BiNbC2 (P3m1) by DFT (LDA) (remark: doubtful: it includes the strain energy of another functional's geometry) → E_form 0.82 eV atom⁻¹
LiPbAs (P4_2/mmc) by optB88-vdW → electronic density of states near the Fermi level (within about 0.2 eV) 0.190 states/eV per atom
Pb2HgH6 (I4/mmm) by DFT (LDA) → cell volume per atom 11.7 Å³/atom
spinel CdGa2O4 by HSE06@PBE → theoretical minimum direct energy gap 3.308 eV [measured: band gap 3.5 eV (powder, diffuse reflectance)]
MoReS2Se2 (P-6m2), +0.8% equibiaxial strain in (0001) by DFT (LDA) → electronic density of states near the Fermi level (within about 0.2 eV) 0.423 states/eV per atom
InAsO4 (P3_121) by DFT-PBEsol → a-axis lattice constant 5.073 Å, lattice constant c 12.17 Å, density 4.662 g cm⁻³, mean nearest-neighbor separation 1.768 Å
ordered In0.75Ga0.25P (Pmmm), 1.5 GPa by DFT-PBEsol → a-axis lattice constant 3.765 Å, b lattice parameter 3.787 Å, lattice constant c 10.90 Å, density 5.750 g cm⁻³, mean nearest-neighbor separation 2.688 Å, d_min(P–first shell) 2.577 Å
Ti3Pt3Ge2Si (C222_1) by DFT-r2SCAN (remark: doubtful: it includes the strain energy of another functional's geometry) → energy relative to the ordered I-4m2 structure -1.306 meV atom⁻¹
HfNF (F-43m) by AM05 (remark: doubtful) → hole effective mass mh* harmonically averaged over directions 1.274 m₀
Hf3NbFe8 (P3m1), +1.6% [0001] uniaxial strain, lateral dimensions fixed by SevenNet-l3i5 (machine-learned potential) → E(ε) − E(0) 2.836 meV atom⁻¹, applied uniaxial stress (σ > 0 for tension) 4.028 GPa
SiCO4 (C222_1) by DFT-PBE → theoretical band gap Eg 6.31 eV
W2CrS6O3 (Cmmm) by DFT-PBEsol → net magnetization 0.21 μB/atom